DFT results

PET-OMat-S (machine-learned potential) gives the Hg_In defect in ordered In0.5Al0.5Sb in R3m (site fraction 1/7) an energy of substitution of 0.66 eV.
PBE gives ordered BeSi0.5Ge0.5As2 in I-4 a ΔHf of -0.19 eV per atom.
PBEsol gives Mo2 Ta1 (100) in Fmmm (film thickness 6.3 Å) a density of states N(E) averaged over approximately EF ± 0.2 eV of 1.335 states/eV per atom.
PBEsol gives Li1 Ni1 S1 Se1 (11-20) in P3m1 (film thickness 3.5 Å) a mean nearest-neighbour (NN) spacing of 2.269 Å, a slab thickness d between the centres of the outermost atoms of 2.440 Å and a shortest interatomic distance d_min of 2.141 Å.
PBE predicts that a (010)-oriented surface of tantala (Ta2O5) in Pmmn (film thickness 19.5 Å) has a γ_surf of 0.68 J m⁻².
LDA predicts that ordered In0.5Ga0.5As0.5Sb0.5 (11-20) in R3m (film thickness 4.4 Å) has an electron affinity χ of 3.88 eV.
HSE06@PBE gives Br6 Cs1 Rb1 Sn1 in F-43m a calculated electronic band gap of 2.40 eV.
PBE gives hcp copper an atomic volume of 12.0 Å³/atom. In the lab, Cu (Fm-3m) shows a volume of 11.81 Å³/atom (diffraction).
optB86b-vdW gives Ca1 Cd2 Sb2 (10-11) in P-3m1 (film thickness 14.2 Å) an IP of 4.49 eV.
PBEsol gives a sheet of Ta3Te2S4 a density of states N(E) averaged over approximately EF ± 0.4 eV of 0.469 states/eV per atom.
PBE predicts that AuIn2 in Fm-3m has a density of states N(E) averaged over approximately EF ± 0.2 eV of 0.334 states/eV per atom and a mean magnitude of the group velocity on the Fermi surface of 12.15 10⁵ m/s.
PBEsol gives famatinite-type Cu3SbSe4 (100) (film thickness 11.3 Å) (remark: doubtful: the cell's symmetry or starting geometry may have kept it from a lower structure) a γ_surf of 0.76 J m⁻².
optB88-vdW gives a sheet of W2Mo2S5Se3 in Cm (1 layer) a calculated electronic band gap of 1.67 eV.
PBE predicts that a (001)-oriented surface of lanthanum niobate (LaNbO4) in I41/a (film thickness 8.8 Å) has a mean nearest-neighbour (NN) spacing of 1.962 Å, a slab thickness d between the centres of the outermost atoms of 7.631 Å and a shortest interatomic distance d_min of 1.832 Å.
PBE gives ordered Ta0.25Nb0.75 (110) in Fm-3m (film thickness 4.6 Å) a density of states N(E) averaged over approximately EF ± 0.2 eV of 1.286 states/eV per atom.
LDA predicts that silver(I) fluorosulfate (AgSO3F) in C2/m (remark: doubtful) has a hole eff. mass (directional harmonic avg.) of 3.173 mₑ.
PET-OMat-S (machine-learned potential) predicts that Ge substituting for Al (site 2 of 4) in GaAl2N3 in Cm (1 in 8) has an energy of substitution of 3.68 eV.
r2SCAN predicts that the (110) surface of B2 FeRh in Pm-3m (12.6 Å film) has a net magnetization of 2.18 Bohr magnetons per atom.
r2SCAN predicts that Hg1 Sn3 (0001) in P63/mmc (film thickness 5.5 Å) has a workfunction of 4.39 eV.
PBEsol gives Al1 Co1 Rh1 (11-20) in P3m1 (film thickness 4.0 Å) a net magnetization of 0.61 Bohr magnetons per atom.
r2SCAN gives the neutral Hf_Zr defect in ordered Hf0.75Zr0.25C in Pmmm (vs. pure elements, 32 atoms/cell) an energy of formation of -0.16 eV.
LDA gives a neutral In interstitial in In2AlP3 in P3m1 (24-atom cell, from the pure elements) (remark: doubtful: it includes the strain energy of another functional's geometry) an energy of formation of 3.38 eV.
PBEsol gives the Mg_Al defect in ordered Ga0.5Al0.5N in Pmc21 (site fraction 1/8) (remark: doubtful: the moment doesn't fit the electron count, so bands are partly filled on this k-mesh) a M_tot per cell of 0.587 μB and a largest single-site spin moment (m_max) of 0.028 μB.
PBEsol gives ordered Hf0.5Ti0.5O2 in I41/a a ρ_calc of 7.705 g cm⁻³, a mean nearest-neighbour (NN) spacing of 1.893 Å, a unit-cell edge length a of 4.924 Å, a length of lattice vector c of 10.32 Å and an average distance d_avg from Ti to the 4 nearest atoms of 1.847 Å. In experiments on Hf0.5Ti0.5O2 (Pbcn), the density is 7.21 g/cm³.